Ti2InC (P6_3/mmc) by GGA-PBEsol => minimum eigenvalue of the electron-phonon resistivity tensor ρ_e-ph at room temperature 8.40 μΩ·cm, ratio of the resistivity along the least conductive direction to that along the most conductive 4.61, phonon-limited electrical resistivity at 77 K from the Ziman formula 1.01 μΩ·cm, temperature coefficient of the phonon-limited resistivity at room temperature 0.43 % per K, electron momentum relaxation time at room temperature (Drude model) 34.2 fs, unscreened plasma energy ħω_p calculated with the PBEsol functional 3.55 eV
Ti2B2C (R-3m) by GGA-PBEsol => minimum eigenvalue of the electron-phonon resistivity tensor ρ_e-ph at room temperature 5.98 μΩ·cm, ratio of the resistivity along the least conductive direction to that along the most conductive 1.03, 300 K nanowire resistivity for a square cross section 8 nm on a side 37.1 μΩ·cm
ZnTi3N2 (P-3m1) by GGA-PBEsol => minimum eigenvalue of the electron-phonon resistivity tensor ρ_e-ph at room temperature 35.81 μΩ·cm, ratio of the resistivity along the least conductive direction to that along the most conductive 1.05, phonon-limited electrical resistivity at 77 K from the Ziman formula 3.36 μΩ·cm, temperature coefficient of the phonon-limited resistivity at room temperature 0.44 % per K, electron momentum relaxation time at room temperature (Drude model) 13.8 fs, unscreened plasma energy ħω_p calculated with the PBEsol functional 3.10 eV
YIn2 (Cmmm) by GGA-PBEsol => minimum eigenvalue of the electron-phonon resistivity tensor ρ_e-ph at room temperature 17.60 μΩ·cm, ratio of the resistivity along the least conductive direction to that along the most conductive 1.70, phonon-limited electrical resistivity at 77 K from the Ziman formula 4.70 μΩ·cm, temperature coefficient of the phonon-limited resistivity at room temperature 0.35 % per K, electron momentum relaxation time at room temperature (Drude model) 11.0 fs, unscreened plasma energy ħω_p calculated with the PBEsol functional 4.31 eV
Ca2Cu2I (P-6m2) by GGA-PBEsol => minimum eigenvalue of the electron-phonon resistivity tensor ρ_e-ph at room temperature 11.82 μΩ·cm, ratio of the resistivity along the least conductive direction to that along the most conductive 74.38, 300 K nanowire resistivity for a square cross section 8 nm on a side 20.9 μΩ·cm
zirconium sulfocarbide MAX phase by GGA-PBEsol => minimum eigenvalue of the electron-phonon resistivity tensor ρ_e-ph at room temperature 11.23 μΩ·cm, ratio of the resistivity along the least conductive direction to that along the most conductive 1.77, 300 K nanowire resistivity for a square cross section 8 nm on a side 35.9 μΩ·cm
KRh2P2 (I4/mmm) by r²SCAN => minimum eigenvalue of the electron-phonon resistivity tensor ρ_e-ph at room temperature 13.55 μΩ·cm, ratio of the resistivity along the least conductive direction to that along the most conductive 20.64, phonon contribution to the resistivity at 77 K (Ziman formula, r2SCAN meta-GGA) 2.38 μΩ·cm, r2SCAN phonon-limited TCR at room temperature 0.39 % per K, r2SCAN Drude scattering time τ at room temperature 20.0 fs, r2SCAN plasma frequency 3.51 eV
TiOsB (P-62m) by GGA-PBEsol => minimum eigenvalue of the electron-phonon resistivity tensor ρ_e-ph at room temperature 32.69 μΩ·cm, ratio of the resistivity along the least conductive direction to that along the most conductive 2.22, phonon-limited electrical resistivity at 77 K from the Ziman formula 2.88 μΩ·cm, temperature coefficient of the phonon-limited resistivity at room temperature 0.45 % per K, electron momentum relaxation time at room temperature (Drude model) 14.5 fs, unscreened plasma energy ħω_p calculated with the PBEsol functional 2.56 eV
NaZn4Al (P-6m2) by r²SCAN => minimum eigenvalue of the electron-phonon resistivity tensor ρ_e-ph at room temperature 12.46 μΩ·cm, ratio of the resistivity along the least conductive direction to that along the most conductive 1.78, phonon contribution to the resistivity at 77 K (Ziman formula, r2SCAN meta-GGA) 3.41 μΩ·cm, r2SCAN phonon-limited TCR at room temperature 0.352 % per K, r2SCAN Drude scattering time τ at room temperature 6.9 fs, r2SCAN plasma frequency 6.35 eV
BaPt2Al2 (I4/mmm) by r²SCAN => minimum eigenvalue of the electron-phonon resistivity tensor ρ_e-ph at room temperature 11.44 μΩ·cm, ratio of the resistivity along the least conductive direction to that along the most conductive 3.49, phonon contribution to the resistivity at 77 K (Ziman formula, r2SCAN meta-GGA) 3.04 μΩ·cm, r2SCAN phonon-limited TCR at room temperature 0.35 % per K, r2SCAN Drude scattering time τ at room temperature 12.7 fs, r2SCAN plasma frequency 5.07 eV
Lu2PS (R-3m) by GGA-PBEsol => minimum eigenvalue of the electron-phonon resistivity tensor ρ_e-ph at room temperature 13.08 μΩ·cm, ratio of the resistivity along the least conductive direction to that along the most conductive 1.04, phonon-limited electrical resistivity at 77 K from the Ziman formula 2.08 μΩ·cm, temperature coefficient of the phonon-limited resistivity at room temperature 0.369 % per K, electron momentum relaxation time at room temperature (Drude model) 11.6 fs, unscreened plasma energy ħω_p calculated with the PBEsol functional 5.63 eV
ZrCuGe (I4/mmm) by GGA-PBEsol => minimum eigenvalue of the electron-phonon resistivity tensor ρ_e-ph at room temperature 12.52 μΩ·cm, ratio of the resistivity along the least conductive direction to that along the most conductive 1.21, phonon-limited electrical resistivity at 77 K from the Ziman formula 1.78 μΩ·cm, temperature coefficient of the phonon-limited resistivity at room temperature 0.37 % per K, electron momentum relaxation time at room temperature (Drude model) 22.7 fs, unscreened plasma energy ħω_p calculated with the PBEsol functional 4.03 eV
Na2LiPd3 (R-3m) by GGA-PBEsol => minimum eigenvalue of the electron-phonon resistivity tensor ρ_e-ph at room temperature 4.25 μΩ·cm, ratio of the resistivity along the least conductive direction to that along the most conductive 5.08, phonon-limited electrical resistivity at 77 K from the Ziman formula 1.10 μΩ·cm, temperature coefficient of the phonon-limited resistivity at room temperature 0.35 % per K, electron momentum relaxation time at room temperature (Drude model) 35.5 fs, unscreened plasma energy ħω_p calculated with the PBEsol functional 4.87 eV
Ni3CdInS2 (R-3m) by GGA-PBEsol => minimum eigenvalue of the electron-phonon resistivity tensor ρ_e-ph at room temperature 15.09 μΩ·cm, ratio of the resistivity along the least conductive direction to that along the most conductive 2.04, phonon-limited electrical resistivity at 77 K from the Ziman formula 2.74 μΩ·cm, temperature coefficient of the phonon-limited resistivity at room temperature 0.38 % per K, electron momentum relaxation time at room temperature (Drude model) 21.2 fs, unscreened plasma energy ħω_p calculated with the PBEsol functional 3.56 eV
PaRhGa2 (Cmcm) by GGA-PBEsol => minimum eigenvalue of the electron-phonon resistivity tensor ρ_e-ph at room temperature 34.05 μΩ·cm, ratio of the resistivity along the least conductive direction to that along the most conductive 2.50, phonon-limited electrical resistivity at 77 K from the Ziman formula 9.45 μΩ·cm, temperature coefficient of the phonon-limited resistivity at room temperature 0.35 % per K, electron momentum relaxation time at room temperature (Drude model) 28.4 fs, unscreened plasma energy ħω_p calculated with the PBEsol functional 1.84 eV
PdAg2Hg (P4/mmm) by GGA-PBEsol => minimum eigenvalue of the electron-phonon resistivity tensor ρ_e-ph at room temperature 4.26 μΩ·cm, ratio of the resistivity along the least conductive direction to that along the most conductive 1.66, phonon-limited electrical resistivity at 77 K from the Ziman formula 0.98 μΩ·cm, temperature coefficient of the phonon-limited resistivity at room temperature 0.35 % per K, electron momentum relaxation time at room temperature (Drude model) 31.4 fs, unscreened plasma energy ħω_p calculated with the PBEsol functional 5.63 eV
ThHS (P4/nmm) by GGA-PBEsol => minimum eigenvalue of the electron-phonon resistivity tensor ρ_e-ph at room temperature 23.91 μΩ·cm, ratio of the resistivity along the least conductive direction to that along the most conductive 1.86, phonon-limited electrical resistivity at 77 K from the Ziman formula 5.52 μΩ·cm, temperature coefficient of the phonon-limited resistivity at room temperature 0.37 % per K, electron momentum relaxation time at room temperature (Drude model) 7.8 fs, unscreened plasma energy ħω_p calculated with the PBEsol functional 4.72 eV
Mg7Bi (P-6m2) by r²SCAN => minimum eigenvalue of the electron-phonon resistivity tensor ρ_e-ph at room temperature 17.03 μΩ·cm
rock-salt HfN (Fm-3m) by r²SCAN => minimum eigenvalue of the electron-phonon resistivity tensor ρ_e-ph at room temperature 15.65 μΩ·cm, ratio of the resistivity along the least conductive direction to that along the most conductive 1.00, phonon contribution to the resistivity at 77 K (Ziman formula, r2SCAN meta-GGA) 2.25 μΩ·cm, r2SCAN phonon-limited TCR at room temperature 0.399 % per K, r2SCAN Drude scattering time τ at room temperature 3.6 fs, r2SCAN plasma frequency 9.32 eV [measured: HfN (Fm-3m): plasma energy 7.3 eV (film, 295 K, Drude-Lorentz fit to published optical spectra)]
NbGeSb (P4/nmm) by GGA-PBEsol => minimum eigenvalue of the electron-phonon resistivity tensor ρ_e-ph at room temperature 31.79 μΩ·cm, ratio of the resistivity along the least conductive direction to that along the most conductive 1.40, phonon-limited electrical resistivity at 77 K from the Ziman formula 4.75 μΩ·cm, temperature coefficient of the phonon-limited resistivity at room temperature 0.37 % per K, electron momentum relaxation time at room temperature (Drude model) 28.3 fs, unscreened plasma energy ħω_p calculated with the PBEsol functional 2.22 eV
YZnGa (P6_3mc) by GGA-PBEsol => minimum eigenvalue of the electron-phonon resistivity tensor ρ_e-ph at room temperature 13.67 μΩ·cm, ratio of the resistivity along the least conductive direction to that along the most conductive 3.83, phonon-limited electrical resistivity at 77 K from the Ziman formula 2.89 μΩ·cm, temperature coefficient of the phonon-limited resistivity at room temperature 0.36 % per K, electron momentum relaxation time at room temperature (Drude model) 39.6 fs, unscreened plasma energy ħω_p calculated with the PBEsol functional 2.61 eV
Zr3Re3SiP2 (P-62m) by GGA-PBEsol => minimum eigenvalue of the electron-phonon resistivity tensor ρ_e-ph at room temperature 26.95 μΩ·cm, ratio of the resistivity along the least conductive direction to that along the most conductive 3.03, phonon-limited electrical resistivity at 77 K from the Ziman formula 6.64 μΩ·cm, temperature coefficient of the phonon-limited resistivity at room temperature 0.376 % per K, electron momentum relaxation time at room temperature (Drude model) 12.4 fs, unscreened plasma energy ħω_p calculated with the PBEsol functional 2.84 eV
CrB-type scandium monosilicide (Cmcm) by GGA-PBEsol => minimum eigenvalue of the electron-phonon resistivity tensor ρ_e-ph at room temperature 8.58 μΩ·cm, ratio of the resistivity along the least conductive direction to that along the most conductive 5.23, 300 K nanowire resistivity for a square cross section 8 nm on a side 13.3 μΩ·cm
Ru4CuGa3 (Im-3m) by GGA-PBEsol => minimum eigenvalue of the electron-phonon resistivity tensor ρ_e-ph at room temperature 13.82 μΩ·cm, ratio of the resistivity along the least conductive direction to that along the most conductive 1.00, phonon-limited electrical resistivity at 77 K from the Ziman formula 2.32 μΩ·cm, temperature coefficient of the phonon-limited resistivity at room temperature 0.36 % per K, electron momentum relaxation time at room temperature (Drude model) 11.0 fs, unscreened plasma energy ħω_p calculated with the PBEsol functional 5.68 eV